Calculated properties

| formula | space group | system | method | remark | enthalpy of formation [eV atom⁻¹] | expt. |
|---|---|---|---|---|---|---|
| Ta2W3Ge5Si5 | No. 8 | - | DFT (LDA) | doubtful: it includes the strain energy of another functional's geometry | -0.3 | - |
| NbZrCN | No. 160 | - | rev-vdW-DF2 | doubtful: it includes the strain energy of another functional's geometry | -1.3 | - |
| CoNi2Cu | No. 160 | - | WC | doubtful: it includes the strain energy of another functional's geometry | 0.0 | - |
| Cd3MgS2Se2 | No. 156 | - | RPBE | - | -0.8 | - |
| hafnium germanate | No. 65 | - | SevenNet-0 (machine-learned potential) | - | -2.6 | - |
| LuAu2In | No. 225 | - | DFT-PBE | - | -0.7 | - |
| YInZr2N4 | No. 65 | - | PET-OMat-S (machine-learned potential) | - | -1.2 | - |
| Au2CdSiSe4 | No. 82 | - | PBE+D3(BJ) | - | -0.2 | - |
| Hf2Ti2NbN5 | Cm | - | LAK | doubtful: it includes the strain energy of another functional's geometry | -1.7 | - |
| Mn4CoP | No. 124 | - | DFT-PBE | - | -0.1 | - |
| In8Se7S | No. 156 | - | MACE-MPA-0+D3(BJ) (machine-learned potential) | - | -0.5 | - |
| Sr2HfSnO6 | P4/mmm | - | DFT-PBEsol | - | -2.9 | - |
| InAlO3 | No. 146 | - | SevenNet-0 (machine-learned potential) | - | -2.2 | - |
| 2H delafossite copper indium oxide | - | - | DFT-PBE | - | -1.1 | - |
| Co11Pd3 | No. 156 | - | MACE-MPA-0 (machine-learned potential) | - | 0.1 | - |
| MgBiSbSe4 | C2/m | - | DFT-PBEsol | doubtful: it includes the strain energy of another functional's geometry | -0.6 | - |
| Sr2HfZrO6 | No. 123 | - | LAK | - | -3.7 | - |
| CdHgZnS3 | No. 156 | - | PET-MAD-S 1.6 (machine-learned potential) | - | -0.7 | - |
| ZrCoAs | F-43m | - | DFT-PBEsol | - | -0.9 | - |
| In4GaP5 | No. 160 | - | WC | doubtful: it includes the strain energy of another functional's geometry | -0.2 | - |
| Hf2BO | No. 166 | - | MACE-MPA-0 (machine-learned potential) | - | -1.7 | - |
| Pd2GeSi | No. 11 | - | DFT-r2SCAN | doubtful: it includes the strain energy of another functional's geometry | -0.5 | - |
| sodium magnesium fluoride | No. 62 | - | DFT-r2SCAN | - | -3.5 | formation enthalpy -1716 kJ/mol (298 K) |
| ZrCu2Cd | No. 225 | - | DFT (LDA) | doubtful: it includes the strain energy of another functional's geometry | -0.2 | - |
| ScSbSeTe2 | - | sheet | WC | - | -0.7 | - |
| HfZrN2 | P-6m2 | - | DFT-PBEsol | - | -1.9 | - |
| CsMnAs2Te7 | C2 | - | vdW-DF-C09 | doubtful: it includes the strain energy of another functional's geometry | 0.0 | - |
| RbMg4LaAs4 | No. 10 | - | LAK | doubtful: it includes the strain energy of another functional's geometry | -0.9 | - |
| Ag2Ni2Si2O7 | Ama2 | - | PBE+U | - | -1.9 | - |
| PbBi2RuO6 | Pmm2 | - | DFT-r2SCAN | - | -1.0 | - |
| MgCdHg3Te5 | No. 44 | - | rev-vdW-DF2 | doubtful: it includes the strain energy of another functional's geometry | -0.3 | - |
| ZrMoP | No. 189 | - | MACE-MPA-0 (machine-learned potential) | - | -1.0 | - |